Ga7Te10 (R32): theory against experiment

### Lattice constant c
| source | value | notes |
|---|---|---|
| expt. | 17.855 Å | diffraction |
| hybrid DFT (HSE06) | 18.04 Å | calculated |
| DFT (PBE) | 18.16 Å | calculated |
| DFT (r2SCAN) | 18.03 Å | calculated |
| DFT (PBEsol) | 17.77 Å | calculated |

### Lattice constant a
| source | value | notes |
|---|---|---|
| expt. | 14.323 Å | diffraction |
| DFT (PBEsol) | 14.28 Å | calculated |
| hybrid DFT (HSE06) | 14.63 Å | calculated |
| DFT (PBE) | 14.71 Å | calculated |
| DFT (r2SCAN) | 14.58 Å | calculated |

### Volume
| source | value | notes |
|---|---|---|
| expt. | 31.10 Å³/atom | diffraction |
| DFT (PBE) | 33.38 Å³/atom | calculated |
| r²SCAN+rVV10 | 31.44 Å³/atom | calculated |
| DFT (PBEsol) | 30.68 Å³/atom | calculated |
| PET-OMat-S (machine-learned potential) | 33.61 Å³/atom | calculated |
| PET-MAD-S 1.6 (machine-learned potential) | 32.3 Å³/atom | calculated |
| MACE-MPA-0 (machine-learned potential) | 33.54 Å³/atom | calculated |
| DFT (r2SCAN) | 32.55 Å³/atom | calculated |